DFT results

Task: estimate the GAM result for TiMoCo6 intermetallic (P4/mmm) (P4/mmm configuration, 67% heteroatomic pairs).
Answer: average DOS within approximately ±0.4 eV of the Fermi level 1.205 states/eV per atom

Q: What does PBEsol give for cubic Laves phase ScNi2 (under 2.5 GPa)?
A: The lowest optical phonon frequency at Γ (imaginary shown as negative) is 112.3 cm^-1.

Q: What does LDA give for wurtzite LiBr?
A: The mean atomic volume is 23.0 Å3/atom.
In the lab, LiBr (Fm-3m) shows a volume of 20.81 Å³/atom (diffraction).

Q: What does r2SCAN give for TaTiCo10 intermetallic (Pmmm) (remark: doubtful)?
A: The density is 9.795 g/cc, the average nearest-neighbour interatomic distance is 2.450 Å, the lattice parameter along the a axis is 3.525 Å, the lattice parameter b is 3.574 Å, the c is 11.01 Å and the Co-site bond length averaged over the 12 nearest neighbours is 2.531 Å.

Q: What does RPA@PBEsol give for palladium silicide (Pd5Si) (P-62m) (remark: doubtful: it includes the strain energy of another functional's geometry)?
A: The formation energy per atom is -0.27 eV atom⁻¹.

Q: What does HSE06 give for ScSbLa2O6 (R3)?
A: The calculated E_gap is 3.66 eV.

Task: estimate the PBE0 result for NaPuCO5 (P63/mmc) (+1.2% biaxial strain in the (11-20) plane).
Answer: magnetic moment 0.38 Bohr magnetons per atom

Task: estimate the HSE06 result for lithium copper fluoride (Li3CuF6) (R3) (remark: doubtful).
Answer: CBM effective mass 6.75 m₀